r2SCAN+D3(BJ) gives WMoS3Te (space group P3m1) a calculated lowest direct band-gap energy E_dir of 0.742 eV.
HSE06 predicts that MgTa2O6 (space group C2/m) has a formation energy per atom of -2.89 eV atom⁻¹.
mBEEF predicts that ZrAuCu4 (space group F-43m) has an electronic density of states near the Fermi level (within about 0.2 eV) of 0.515 states/eV per atom.
GFN1-xTB (tight binding) gives In2Al2P3As (space group R3m) (+1.5% biaxial strain in the (0001) plane) (remark: without LO-TO splitting) a highest phonon wavenumber at q = 0 (without LO–TO splitting) of 383 cm⁻¹.
PBEsol predicts that Mg4NiRh (space group P2/m) has an electronic density of states near the Fermi level (within about 0.4 eV) of 0.407 states/eV per atom, a max. Γ phonon freq. (computed cell) of 328.8 cm⁻¹ and an alloy formation enthalpy from the I4/mmm parent compounds Mg2Rh and Mg2Ni of 0.015 meV per atom.
PBEsol gives Sc3Sn (space group P63/mmc) an electronic density of states near the Fermi level (within about 0.2 eV) of 1.795 states/eV per atom.
r²SCAN gives MgCd4S2Se3 (space group Imm2) (+3% biaxial strain in the (001) plane, other dimensions held) an energy difference ΔE with respect to the unstrained lattice of 16.49 meV per atom and a ⟨σ_∥⟩ (tension positive) of 3.074 GPa.
r2SCAN+rVV10 gives InGeTe (space group R-3m) a unit cell dimension a of 4.190 angstrom, a cell parameter along the c axis of 36.82 angstrom, a crystallographic density D_x of 5.606 g cm⁻³ and a ⟨d_NN⟩ of 2.657 angstrom.
r²SCAN gives ZrTe (space group P4/nmm) an electronic density of states near the Fermi level (within about 0.4 eV) of 0.563 states/eV per atom and a max. Γ phonon freq. (computed cell) of 198.3 cm⁻¹.
r2SCAN+D4 predicts that Rb2LaBiS4 (space group P2/m) has an average volume per atom of 29.5 A^3/atom.
LDA predicts that scheelite-type CaMoO4 (+2% biaxial strain in the (001) plane) has a calculated energy gap of 3.14 eV. In experiments on unstrained CaMoO4 (I41/a), the band gap is 3.87 eV (powder, optical band gap).
SevenNet-0 (machine-learned potential) gives TiS (space group P-62m) (remark: without LO-TO splitting) a highest phonon wavenumber at q = 0 (without LO–TO splitting) of 375 cm⁻¹.
r²SCAN predicts that Ba2CdO3 (space group C2/c) has an average volume per atom of 19.2 A^3/atom.
PBEsol predicts that Sr3Lu2O5Te (space group P4/mmm) has an electron effective mass of 0.34 mₑ.
r2SCAN+SOC predicts that Ga5BN6 (space group P3m1) has an average volume per atom of 10.5 A^3/atom.
r²SCAN gives ZrSSe (space group Pnma) an elastic Debye temperature θ_D of 313.7 K.